Computed values

Formula; Space group; System; lab value; Functional; Remark; Result
ordered LiAlSe0.5Te1.5; C2, No. 5; -; -; SG4; -; harmonic average of the effective mass of holes over crystal directions 0.442 m₀
Sc2GeN; P63/mmc; -; -; RPA@r2SCAN; -; formation energy per atom -1.36 eV per atom
Co1 Fe2 Rh6 Ti3; C2/m, No. 12; -; -; PBEsol; -; net magnetic moment μ 0.37 Bohr magnetons per atom
B4 Cr2 In1 V1; Pmmm, No. 47; -; -; PBEsol; -; Debye temperature from elastic constants 649.5 K
Mn1 S4 Y2; Fd-3m, No. 227; -; -; PBEsol; -; "maximum site-projected spin moment 4.220 Bohr magnetons; MAE per atom (> 0 for easy axis) 0.000 meV atom⁻¹; magnetocrystalline anisotropy energy density (positive for an easy axis) 0.000 MJ/m³; orbital magnetic moment of the most magnetic element 0.003 Bohr magnetons; VRH Poisson's ratio 0.341; polycrystalline longitudinal sound velocity 5.241 km/s"
Ag5 Ge1; R32, No. 155; -; -; WC; -; density of states N(E) averaged over approximately EF ± 0.2 eV 0.278 states/eV per atom
ordered Mg0.5Zn0.5O; R-3m, No. 166; -; -; MACE-MPA-0 (machine-learned potential); -; ΔE relative to Cm 36.23 meV atom⁻¹
Cu3Sn; P63/mmc; +1.2% biaxial strain in the (11-20) plane; -; PBEsol; -; "reflectance at 589 nm 64.87 %; n at 589 nm 2.863; k at 589 nm 4.204; n at 193 nm 1.123; k at 193 nm 2.138"
C4Br4S3; P-1; +1.5% biaxial strain in the (010) plane; -; r2SCAN+D3(BJ)-ATM; doubtful; harmonic average of the effective mass of holes over crystal directions 2.781 m₀
HfTiO4; P-421m; -0.5% biaxial strain in the (001) plane; -; r²SCAN; -; harmonic average of the effective mass of holes over crystal directions 2.107 m₀
α-niobium(IV) oxide; I41/a, No. 88; -; formation enthalpy -796 kJ/mol (298 K, thermochemical tables); HSE06; -; formation energy per atom -2.65 eV per atom
WMoPt2; P4/mmm; -; -; LDA; -; calculated electronic band gap 0.00 eV
Mg2Sn2SiO8; C2/m; -; -; MACE-MPA-0 (machine-learned potential); -; volume 11.8 A^3/atom
SrVSbO6; P-1; P-1 order with 67% unlike pairs; -; SCAN+rVV10; doubtful; electron band mass 3.23 m₀
As2 Pb1 Si1; I-42d, No. 122; -; -; PBEsol; -; density of states N(E) averaged over approximately EF ± 0.2 eV 0.049 states/eV per atom
Sr4O2TeSe; Amm2; -; -; r2SCAN+rVV10; doubtful: it includes the strain energy of another functional's geometry; formation energy per atom -2.52 eV per atom
ordered Ca2AlGeAs0.5P0.5; Pm, No. 6; -; -; mTASK; -; electron band mass 0.29 m₀
GdLi2Au3; P4/mmm; -; -; PBEsol; -; frequency of the lowest Γ-point optical mode (negative values denote imaginary frequencies) 49.39 1/cm
inverse Heusler Mn2CoAl; F-43m, No. 216; -; -; PBEsol; doubtful; maximum site-projected spin moment 2.376 Bohr magnetons
Au1 Ca1 Sc1; P-62m, No. 189; -; -; r2SCAN+SOC; -; volume 24.2 A^3/atom
Fe1 Ni2 Pt1 Si5; Imm2, No. 44; -; -; PBEsol; -; "mass density 7.068 g/cm3; mean distance to the closest neighbouring atom 2.304 Å; a-axis length 3.792 Å; b 3.807 Å; lattice parameter c 16.56 Å; mean distance between the iron site and the 8 closest atoms 2.354 Å"
ordered Dy2Sn0.5Si0.5S; I-4m2, No. 119; -; -; HSE06; -; calculated electronic band gap 0.00 eV
CaMg6La; P-6m2; -; -; PBEsol; -; frequency of the lowest Γ-point optical mode (negative values denote imaginary frequencies) 52.16 1/cm
P1 Pt3 Sr4; Pmm2, No. 25; -; -; PET-OMat-S (machine-learned potential); -; frequency of the lowest Γ-point optical mode (negative values denote imaginary frequencies) 38.11 1/cm
As2 O9 S2; P21/c, No. 14; external pressure of 2 GPa; -; HSE12; -; calculated lowest direct bandgap 6.577 eV
Hf1 S7 Se1 Sn3; R3m, No. 160; (0001)-plane biaxial strain: -0.8%; -; SCAN; -; electron band mass 0.42 m₀
InAl6Sb7; R3; -; -; HSE06; -; calculated electronic band gap 1.76 eV
Ba1 O3 Sr3; Imm2, No. 44; (001)-plane biaxial strain: -1%; -; MACE-MPA-0 (machine-learned potential); -; "energy difference ΔE with respect to the unstrained lattice 0.621 meV atom⁻¹; mean in-plane stress σ∥ (positive = tensile) -0.345 GPa"
rocksalt indium monophosphide; -; +0.8% [110] uniaxial strain; -; PET-OMAD-S (machine-learned potential); -; "energy difference ΔE with respect to the unstrained lattice 0.322 meV atom⁻¹; uniaxial stress (tension positive) 0.633 GPa"
Nb3Al2Mo4; P-3m1; -1.5% uniaxial strain along [1-100]; -; r²SCAN; -; "a-axis length 4.491 Å; lattice parameter c 8.298 Å; mass density 8.116 g/cm3; mean distance to the closest neighbouring atom 2.647 Å; shortest Nb nearest-neighbour distance 2.656 Å; maximum distance from Nb to its first-shell neighbors 3.233 Å"
Au1 Er1 Zn4; F-43m, No. 216; -; -; PET-OMat-S (machine-learned potential); without LO-TO splitting; maximum zone-center phonon frequency (no LO-TO splitting) 240 1/cm
Al3 Ge1 Mn1 Si1 Y3; P-6, No. 174; treated as non-magnetic; -; HSE06; -; density of states N(E) averaged over approximately EF ± 0.4 eV 0.559 states/eV per atom